Crystal & Symmetry & System & Theory & Remark & Result & measured \\
\hline
tetragonal AgZn$_2$InSe$_4$ & I$\bar{4}$2m & -4.5% equibiaxial strain in (001) & DFT-r2SCAN & - & V/N 24 A^3/atom & - \\
α-rubidium telluride & Pnma & - & DFT-PBEsol & - & V/N 45 A^3/atom & - \\
monoclinic lead metaniobate (PbNb$_2$O$_6$) & C2/m & - & DFT-HSE06 & - & calculated lowest direct bandgap 4.177 eV & - \\
trigonal TiNb$_2$CN$_2$ & P3m1 & - & DFT-HSE06 & - & elastic Debye temperature θ$_D$ 734.3 K & - \\
B2 CoGa & - & [001] axis strained uniaxially by +2% & PET-OMAD-S (machine-learned potential) & - & V/N 11 A^3/atom & unstrained CoGa (Pm-3m): volume 11.92 Å³/atom (diffraction) \\
tetragonal K$_2$Li$_2$SSe & P4mm & - & PET-OMat-S (machine-learned potential) & without LO-TO splitting & highest optical phonon frequency at Γ 373 1/cm & - \\
orthorhombic Hf$_2$MgN & Cmcm & - & PET-OMat-S (machine-learned potential) & - & V/N 17 A^3/atom & - \\
GaY2ScN4 & Cm & - & DFT-r2SCAN & - & electron band mass 0.35 m₀ & - \\